{"formula": "NiCrO4 (nickel chromate)", "sg": "Cmcm", "case": "-1% uniaxial strain along [100]", "xc": "r²SCAN", "a [angstrom]": 5.415, "unit-cell edge length b [angstrom]": 8.189, "lattice parameter c [angstrom]": 6.136, "crystal density [g cm⁻³]": 4.264, "mean nearest-neighbor separation [angstrom]": 1.713, "minimum first-shell coordination distance d_min of Ni [angstrom]": 1.976, "lab value": "NiCrO4 (Cmcm): a = 5.484, b = 8.22 Å (powder, X-ray diffraction, on the paper's own axes)"}
{"formula": "rhombohedral silver bismuth selenide", "case": "+3.6% uniaxial strain along [11-20]", "xc": "GGA-PBEsol", "lowest optical-branch frequency at the BZ center (negative for an imaginary mode) [cm-1]": 59.37}
{"formula": "NiCu", "sg": "C2/m", "case": "+1.2% uniaxial strain along [010]", "xc": "LDA", "average volume per atom [Å³ per atom]": 10}
{"formula": "HgZn", "sg": "P-6m2", "xc": "GGA-PBEsol", "crystal density [g cm⁻³]": 11.61, "mean nearest-neighbor separation [angstrom]": 2.806, "a [angstrom]": 3.241, "lattice parameter c [angstrom]": 4.182, "average of the 12 shortest interatomic distances from the Hg site [angstrom]": 3.024}
{"formula": "TiW2NbC4", "sg": "Pmm2", "xc": "WC", "ΔEf [eV/atom]": -0.2}
{"formula": "InGaPAs", "sg": "Pmm2", "case": "-1.5% biaxial strain in the (001) plane", "xc": "MACE-MPA-0+D3(BJ) (machine-learned potential)", "remark": "without LO-TO splitting", "highest Γ-point phonon frequency [cm-1]": 330}
{"formula": "CaMn2Pb2", "sg": "I4/mmm", "case": "spins alternating (001) planes", "xc": "r²SCAN+rVV10", "magnetization M [Bohr magnetons per atom]": 0.0}
{"formula": "InAlN2", "sg": "P3m1", "case": "-4.5% uniaxial strain along [0001]", "xc": "GW (G0W0 from PBE)", "calculated energy band gap [eV]": 2.2, "lab value": "Al0.5In0.5N (alloy, wurtzite, P63mc): optical gap = 2.56 eV (film, sputtered on sapphire, degenerate n-type 10^20-10^21 cm-3, Burstein-Moss shifted)"}
{"formula": "GeSi2N4", "sg": "Pm", "case": "-3% uniaxial strain along [001]", "xc": "GGA-PBE", "average volume per atom [Å³ per atom]": 11}
{"formula": "Nb3Mo3CuAl", "sg": "Pmm2", "xc": "LDA", "crystal density [g cm⁻³]": 8.917, "mean nearest-neighbor separation [angstrom]": 2.540, "a [angstrom]": 4.959, "unit-cell edge length b [angstrom]": 4.983, "lattice parameter c [angstrom]": 4.951, "average of the 12 shortest interatomic distances from the Cu site [angstrom]": 2.778}
{"formula": "Co2NiCu", "sg": "R3m", "case": "+0.8% biaxial strain in the (10-10) plane", "xc": "MACE-MPA-0 (machine-learned potential)", "average volume per atom [Å³ per atom]": 11}
{"formula": "Cu2InGaO4", "sg": "P-3m1", "xc": "r²SCAN", "crystal density [g cm⁻³]": 6.356, "mean nearest-neighbor separation [angstrom]": 1.902, "a [angstrom]": 3.132, "lattice parameter c [angstrom]": 11.55, "average of the 6 shortest interatomic distances from the Ga site [angstrom]": 2.043}
{"formula": "Zr2Ge2SeS", "sg": "P4mm", "xc": "PET-OMAD-S (machine-learned potential)", "remark": "without LO-TO splitting", "highest Γ-point phonon frequency [cm-1]": 264}
{"formula": "wurtzite cadmium selenide", "sg": "P63mc", "case": "-0.8% biaxial strain in the (11-20) plane", "xc": "PBE+D3(BJ)", "lowest optical-branch frequency at the BZ center (negative for an imaginary mode) [cm-1]": 25.89}
{"formula": "WP2", "sg": "Cmc21", "case": "+1% uniaxial strain along [010]", "xc": "GGA-PBE", "longest P bond length in the first coordination shell [angstrom]": 2.174, "avg. transverse strain εT [%]": -0.235}
{"formula": "galena (lead sulfide)", "case": "+1.5% biaxial strain in the (001) plane", "xc": "PET-OMat-S (machine-learned potential)", "remark": "without LO-TO splitting", "highest Γ-point phonon frequency [cm-1]": 44, "lab value": "unstrained PbS (Fm-3m): highest zone-centre phonon = 65 cm⁻¹ (at 300 K)"}